Computed values

GGA-PBEsol run on 1e15 cm⁻³ doped Al₂Ga₂As₃P of thickness 0.5 µm finished: formation energy with respect to the binary compounds = 16.0 meV/atom
r2SCAN+rVV10 run on sulvanite-type Cu₃VSe₄ (remark: without LO-TO splitting) finished: ω_max(Γ) = 351 cm-1 [expt.: Cu3VSe4 (P-43m): highest zone-centre phonon = 343.3 cm⁻¹ (nanostructure, Raman)]
B3LYP-D3(BJ) energies with OrbMol vibrations in transition-state theory run on SiMe3(NiPr2), 250 °C finished: log10 selectivity towards oxide = 9.60
PBE bands matched to HSE06, with golden-rule ionisation and PBE phonon scattering in an energy-diffusion equation run on 1e15 cm⁻³ doped AlSb of thickness 1.5 µm finished: field at which the hole impact ionization coefficient reaches 10⁴ cm⁻¹ = 0.346 MV/cm
r2SCAN+rVV10 run on orthorhombic Zn₂As₂S (P222₁) finished: formation energy per atom = -0.41 eV/atom
r²SCAN run on rhombohedral Sr₂AgO₂At (R3̄m) finished: cell volume per atom = 25.6 Å3/atom
r2SCAN+rVV10 run on rhombohedral SrBNCl₂ (R3m), NM calculation finished: cell volume per atom = 21.8 Å3/atom
RPBE run on IrGa3 (Cmcm), (010) surface finished: O adsorption energy (RPBE) = -0.19 eV
evGW0 from r2SCAN run on tetragonal SrTiO3 (I4/mcm) finished: smallest direct gap from eigenvalue self-consistent GW0 = 4.03 eV [expt.: band gap = 3.26 eV (perovskite, single crystal, 3 K, optical absorption)]
r2SCAN+rVV10 run on cubic Ni₉S₈ (Fm3̄m) finished: formation energy per atom = -0.45 eV/atom
GGA-PBE run on orthorhombic SrSn (Cmcm) finished: formation energy per atom = -0.68 eV/atom
PET-MAD corrected by r2SCAN, by classical dynamics run on triclinic NaMgSbO₄ (P1), element: Na, temperature: 600, vacancies: 2 (remark: an upper limit) finished: log₁₀ D*(Na) (value or upper bound, 600 K, 2% Na vacancies, MD with a DFT-corrected MLIP) = -6.11 cm²/s, log Na-ion conductivity (or upper bound) at 600 K with 2% Na vacancies = -1.21 log₁₀ of S/cm
r²SCAN run on NbAu2 (P6/mmm), (11-22) surface finished: surface formation energy = 1.73 J m⁻²
r2SCAN+rVV10 run on tetragonal RbNbO₃ (P4mm) finished: magnetic moment per atom = 0.00 Bohr magnetons per atom
r2SCAN+rVV10 run on monoclinic Ce₂H(NH₂)N₂ (Pm) finished: formation energy per atom = -1.02 eV/atom
HSE run on orthorhombic RbSnBr₃ (Cmc2₁) finished: calculated band gap = 2.64 eV